DFT results

crystal; space group; system; expt.; functional; remark; volume [Å³ per atom]
WS₃ (tungsten(VI) sulfide); P4/nmm, tetragonal; -; -; DFT-HSE06; doubtful: it relaxed to a cell whose proportions differ from the given one's by over 8%; 32
TaW₂Ru; F-43m, cubic; -; -; LAK; -; 16
SrTaF7; P21/m; -; -; r2SCAN+D3(BJ)-ATM; -; 13
ZrNbIn; I4mm, tetragonal; -; -; HSE03; -; 21
TaMoAs₂; Imm2, orthorhombic; (100) plane strained biaxially by +1%; -; PET-OMAD-S (machine-learned potential); -; 17
Li₅HF₄; R-3m, rhombohedral; (0001) plane strained biaxially by +1%; -; DFT-r2SCAN; -; 8
MgCd2HgTe4; P3m1; -; -; DFT-r2SCAN; -; 35
NbRuMo₂; P4/mmm, tetragonal; -; -; DFT-r2SCAN; -; 16
Ba₂Sr₂Pd; P4/mmm, tetragonal; -; -; rMS-RPBEl; -; 51
SrMg2O3; Immm; -; -; optB86b-vdW; -; 12
Cd₄Zn₃S₆Se; R3m, rhombohedral; at 4 gigapascals; -; DFT (LDA); -; 21
SrMgAg2Si2; P-3m1; -; -; DFT (LDA); -; 20
AgCu₅; Pmmm, orthorhombic; -; -; DFT-HSE06; -; 13
Zr₃TaC; Pm-3m, cubic; -; -; DFT-PBEsol; -; 18
Cu₂Hg₂In₂Te₃S₃; P1, triclinic; -; -; DFT-r2SCAN; -; 27
CaSrGe; F-43m; -; CaSrGe (Pnma): volume 30.77 Å³/atom (diffraction); PET-OMat-S (machine-learned potential); -; 35
TiTaGe₂; Pmmm, orthorhombic; -; -; DFT-r2SCAN; -; 16
Ga₄AsP₃; Cm, monoclinic; -; -; DFT-PBEsol; -; 21
wurtzite magnesium selenide; P6₃mc, hexagonal; -; -; PET-MAD-S 1.6 (machine-learned potential); -; 26
VRuCo₂; P4/mmm, tetragonal; -; -; BEEF-vdW; -; 12
ScTaO₄ (scandium orthotantalate); I4₁md, tetragonal; -; -; DFT (LDA); -; 11
B₅N₃AsP; Amm2, orthorhombic; -; -; DFT-r2SCAN; -; 10
NaLiSrBr₄; Cm, monoclinic; at 2 gigapascals; -; WC; -; 27
Ba₅OSe₄; Immm, orthorhombic; -; -; MACE-MPA-0 (machine-learned potential); -; 34